Computed values

hexagonal S1 Zn1 (space group #186), under 2.5 GPa
functional: DFT-HSE06
volume strain εV: -2.916 %

tetragonal Cu1 Si1 Y1 (space group #129)
functional: PET-OMat-S (machine-learned potential)
C44: 57.97 GPa
Poisson's ratio from the Hill-averaged bulk and shear moduli: 0.244
speed of sound (longitudinal, polycrystalline): 5.477 km s⁻¹
polycrystalline transverse sound velocity: 3.186 km s⁻¹
elastic Debye temperature θD: 398.6 K

Ag5NiSn2 (space group R3m)
functional: DFT-PBEsol
formation energy: 0.01 eV per atom

Sc2Nb2Fe2SiGe3 (space group Cm), -1.5% biaxial strain in the (100) plane
functional: DFT-PBEsol
volume per atom: 15.2 Å3/atom

tetragonal Al2 Mn1 Pt4 V1 (space group #99)
functional: PBEsol+DMFT
maximum long-time d-shell magnetic moment in the paramagnetic phase: 3.612 μ_B
max. instantaneous d moment: 3.752 μ_B

monoclinic Ca2 O8 Sn1 Ti2 (space group #12), uniaxial strain ∥ [001]: +3%
functional: HSE06+BSE
binding energy of the lowest zero-momentum exciton: 1.053 eV
energy of the first bright exciton: 3.823 eV
n at 589 nm including e–h interaction: 2.155

tetragonal Ba2 Ge4 Ni1 Pt1 Ru2 (space group #115), (001) in-plane biaxial strain of +2.25%
functional: TM
average DOS within approximately ±0.2 eV of the Fermi level: 0.449 states/eV per atom

hexagonal Mn3Ge (space group P63/mmc), +1.5% uniaxial strain along [0001], other dimensions held
functional: DFT-r2SCAN
average DOS within approximately ±0.2 eV of the Fermi level: 0.740 states/eV per atom
largest local magnetic moment (spin contribution): 3.554 μ_B
energy difference ΔE with respect to the unstrained lattice: 1.738 meV per atom
uniaxial normal stress (compression negative): 2.164 GPa
expt.: unstrained Mn3Ge (hexagonal, P63/mmc): ordered moment 2 μB (for Mn, neutron diffraction)

CH4N2O (space group P21212), at 2 GPa
functional: DFT (LDA)
computed direct gap Eg,dir: 5.221 eV

tetragonal Fe1 Si2 Ta2 (space group #127), under 6 GPa
functional: PBEsol+DMFT
maximum long-time d-shell magnetic moment in the paramagnetic phase: 0.042 μ_B
max. instantaneous d moment: 1.678 μ_B
m*/m_band: 1.096

orthorhombic Ga1 Li1 Se2 (space group #72)
functional: r²SCAN+D3(BJ)
volume per atom: 22.0 Å3/atom
expt.: Ga1 Li1 Se2 (Pna21): volume 22.98 Å³/atom (diffraction)

tetragonal Fr2 H4 Ni1 (space group #139), under 3 GPa
functional: DFT-PBEsol
remark: doubtful
directionally averaged hole effective mass (harmonic mean): 5.283 m_0

orthorhombic Bi1 Cu6 Sb1 Se8 (space group #38), (001) in-plane biaxial strain of +2.4%
functional: DFT-r2SCAN
longest center-to-vertex distance in the Sb coordination polyhedron: 2.707 Å
strain along the (001) plane normal: -3.540 %

Hf2InP (space group P63/mmc), +0.75% biaxial strain in the (0001) plane
functional: DFT-r2SCAN
volume per atom: 20.6 Å3/atom

trigonal Ga1 N2 Sc1 (space group #164), lattice fixed to that of InGaN2
functional: DFT (LDA)
electron effective mass m*: 0.28 m_0

orthorhombic Hf2 O6 Pb1 Sr1 (space group #51), 67% unlike-species pairs, Pmma ordering
functional: TPSS
directionally averaged hole effective mass (harmonic mean): 0.722 m_0

MnNi10 (space group C2/m)
functional: vdW-DF2
magnetization M: 0.77 μB per atom

monoclinic C5H8Cl8Nb2O5 (space group #14)
functional: r²SCAN+D3(BJ)
Voigt–Reuss–Hill shear modulus: 4.66 GPa
polycrystalline Young's modulus (Hill): 12.12 GPa
Poisson's ratio from the Hill-averaged bulk and shear moduli: 0.301

Sr6TaO8 (space group Fm-3m)
functional: LAK
remark: doubtful: it includes the strain energy of another functional's geometry
formation energy: -3.05 eV per atom

monoclinic Mo7 W5 (space group #10), (001) in-plane biaxial strain of -1%
functional: DFT (LDA)
computed band gap Eg: 0.00 eV

tetragonal C2 Cu1 Rb1 (space group #131)
functional: r²SCAN+rVV10
volume per atom: 24.2 Å3/atom
expt.: volume 25.13 Å³/atom (diffraction)

ilmenite NiTiO3, under 12 GPa
functional: PBEsol+SOC
magnetization M: 0.40 μB per atom
expt.: NiTiO3 (R-3) at ambient pressure: saturation moment per atom 0.446 μB (in a saturating field, 1.5 K, pulsed-field magnetisation)

orthorhombic Bi2 O6 Te1 (space group #64), under 9 GPa
functional: r²SCAN+rVV10
589 nm reflectivity: 17.05 %
589 nm refractive index: 2.407
k at 589 nm: 0.000
193 nm refractive index: 2.535
k at 193 nm: 1.455

CoFeBi2O8 (space group Cmmm), at 1.5 GPa
functional: DFT-r2SCAN
longest center-to-vertex distance in the Co coordination polyhedron: 2.075 Å
volume strain εV: -0.803 %

monoclinic Al6 As4 N1 P1 (space group #6)
functional: DFT (LDA)
volume per atom: 19.4 Å3/atom

Ba2CoZnO2S2 (space group P3m1)
functional: CHGNet 0.3.0 (machine-learned potential)
Voigt–Reuss–Hill shear modulus: 8.50 GPa
polycrystalline Young's modulus (Hill): 24.12 GPa
C11: 58.53 GPa
C12: 43.46 GPa
C13: 43.52 GPa
C33: 66.85 GPa

monoclinic Bi1 S2 Sc1 (space group #15)
functional: PET-OMAD-S (machine-learned potential)
formation energy: -1.29 eV per atom

low cristobalite (SiO2)
functional: DFT-HSE06
volume per atom: 15.2 Å3/atom
expt.: volume 14.35 Å³/atom (diffraction)

orthorhombic Co1 Rh1 Sc1 Si2 (space group #22)
functional: SevenNet-0 (machine-learned potential)
formation energy: -0.93 eV per atom

tetragonal Al4 Mn2 Sc1 (space group #139)
functional: DFT-PBEsol
formation energy: -0.31 eV per atom

Sn3SSe3Te2 (space group P3m1), P3m1 order with 25% unlike pairs
functional: r²SCAN+D3(BJ)
average DOS within approximately ±0.4 eV of the Fermi level: 0.228 states/eV per atom

orthorhombic Cd1 Mg1 S2 (space group #31)
functional: sX-LDA
remark: doubtful: it includes the strain energy of another functional's geometry
energy relative to the Pmc21 ordering: 2.469 meV per atom